First-principles data

Q: What does r2SCAN give for Ruddlesden-Popper Sr₂TiO₄?
A: The lowest q = 0 optical phonon frequency ν_opt (minus sign if imaginary) is 118.2 cm-1, the mean phonon thermal conductivity κ_ph at a temperature of 300 K is 6.689 W m⁻¹ K⁻¹, the basal-plane (⊥ c) lattice thermal conductivity at T = 300 K is 7.241 W m⁻¹ K⁻¹, the phonon thermal conductivity along the c-axis at 300 K is 5.586 W m⁻¹ K⁻¹ and the lattice thermal conductivity (κ_xx + κ_yy + κ_zz)/3 at 300 K with one isotope per element is 6.717 W m⁻¹ K⁻¹.
As measured, Sr2TiO4 (I4/mmm) has a thermal conductivity of 2.9 W/(m K) (film, 200 nm, along c, 295 K, time-domain thermoreflectance).

Task: estimate the r²SCAN+rVV10+SOC result for MgPbF₆ (Fm3̄m).
Answer: average volume per atom 16 Å³ per atom
Experimentally, MgPbF6 (R-3) has a volume of 13.88 Å³/atom (diffraction).

Task: estimate the PET-MAD-S 1.6 (machine-learned potential) result for InAl₃P₃Sb (Pmm2).
Answer: Debye temperature (elastic) 363.4 K

Task: estimate the r2SCAN result for Mg₂HgZnSeTe₃ (Cm).
Answer: average volume per atom 31 Å³ per atom